crystal & space group & system & functional & remark & result & measured \\
\hline
monostrontium ruthenate & P6$_{3}$mc & at a pressure of 10 GPa & MACE-MPA-0 (machine-learned potential) & doubtful & atomic volume 12.5 Å³ per atom & SrRuO3 (Pnma) at ambient pressure: volume = 12.08 Å³/atom (diffraction) \\
BaAu$_{3}$Ga & I4mm & - & MACE-MPA-0 (machine-learned potential) & - & bulk modulus K 56 GPa & - \\
CrCo$_{2}$Ge & P4/mmm & under biaxial strain of +1.6% in the (110) plane & r²SCAN & - & D(E) averaged from about 0.2 eV below to about 0.2 eV above E$_{F}$ 0.412 states/eV per atom; mean magnitude of the group velocity on the Fermi surface 2.881 10⁵ m/s; spin polarization near the Fermi level 71.76 %; maximum atom-resolved spin moment 2.321 μB; strain energy per atom 5.122 meV atom⁻¹; direction-averaged in-plane stress σ$_{ip}$ (positive for tension) 4.476 GPa & - \\
Hf$_{2}$S$_{3}$Se & R3m & - & r²SCAN+D3(BJ) & - & crystal density 6.447 g cm⁻³; nearest-neighbor distance averaged over all atoms 2.580 angstrom; a-axis length 3.554 angstrom; lattice parameter c 75.16 angstrom; mean distance d$_{avg}$ of the 6 nearest atoms from the Hf site 2.591 angstrom & - \\